CsCaBi (space group P4/nmm); r2SCAN; formation energy: -0.9 eV per atom
KMnCl2 (space group P4/mmm); r2SCAN+U; formation energy: -1.5 eV per atom
hexagonal HfVOs<sub>2</sub>P<sub>2</sub> (space group P-62m); r2SCAN; formation energy: -0.7 eV per atom
Co2B (space group I4/mcm); r2SCAN; formation energy: -0.2 eV per atom
tetragonal BaFe<sub>2</sub>P<sub>2</sub> (space group I4/mmm); r2SCAN; formation energy: -0.8 eV per atom
B1 LiCl; r2SCAN; formation energy: -2.1 eV per atom [measured: formation enthalpy = -408.5 kJ/mol (compiled standard enthalpy)]
rhombohedral NdZnPO (space group R-3m); r2SCAN; formation energy: -2.0 eV per atom
tetragonal LiCa<sub>4</sub>Sb<sub>3</sub>O (space group I4/mcm); r2SCAN+rVV10; formation energy: -1.6 eV per atom
Ni2MnAl (space group Fm-3m); r2SCAN; formation energy: -0.5 eV per atom [measured: Ni2MnAl (alloy, Pm-3m): formation enthalpy = -128 kJ/mol (high-temperature direct reaction calorimetry)]
tetragonal MnFe<sub>4</sub>Co<sub>5</sub> (space group P4/mmm); r2SCAN; formation energy: -0.2 eV per atom
rhombohedral LuZnPO (space group R-3m); r2SCAN; formation energy: -2.0 eV per atom